Calculated properties

With DFT-PBE, we obtain for MoW₆ (11-20) in R-3, No. 148 (6.0 Å film) a theoretical band gap Eg of 0.00 eV. Calculations on AlIn₂As₃ (11-20) in P3m1, No. 156 (6.4 Å film) with DFT-PBE yield a CBM depth below vacuum of 4.54 eV. With DFT-PBE, we obtain for AuPt in P4/mmm, No. 123 a cell volume per atom of 16.9 Å³/atom. Calculations on Cd2V2O7 in C2/m with CHGNet 0.3.0 (machine-learned potential) yield a cell volume per atom of 14.9 Å³/atom. Measurements on Cd2V2O7 (P-1) find a volume of 12.79 Å³/atom (296 K, diffraction). Calculations on wurtzite BP (10-10) in P6₃mc, No. 186 (11.0 Å film) with DFT-PBE (remark: doubtful: it includes the strain energy of another functional's geometry) yield a surface energy per unit area of 1.52 J/m². With PW91, we obtain for ZnMg in Pmma, No. 51 a density of states within about 0.4 eV of the Fermi energy of 0.298 states/eV per atom. Calculations on CuFe₃ in Pm-3m, No. 221 with DFT-PBE (remark: doubtful: it includes the strain energy of another functional's geometry) yield an enthalpy of mixing ΔH_mix with respect to pure Fm-3m copper and Fm-3m iron of 20.34 meV atom⁻¹. With DFT-PBE, we obtain for Ba₄HF₃Cl₄ in I-42m, No. 121 an enthalpy of mixing ΔH_mix from the P4/nmm end members BaFCl and BaHCl of 0.261 meV atom⁻¹. Calculations on A15 PbNb₃ with DFT-PBE yield an a-axis length of 5.369 angstrom. When it is measured, a = 5.27 Å (diffraction). Calculations on As substituting for Te (next to 3 Mo) in WMoSe3Te in P3m1 (1 in 6) with SevenNet-0 (machine-learned potential) (remark: doubtful: it includes the strain energy of another functional's geometry) yield a ΔE_sub of 0.16 eV. Calculations on a neutral vacant Ba site (Vac(Ba)) in CuBa₂O₂Se in P4/mmm, No. 123 (24-atom cell) with DFT-PBE (remark: doubtful) yield a density of states within about 0.4 eV of the Fermi energy of 0.521 states/eV per atom. Calculations on layered perovskite RuSr₂O₄ in I4/mmm, No. 139 with PBEsol+U yield a density of states within about 0.4 eV of the Fermi energy of 0.488 states/eV per atom.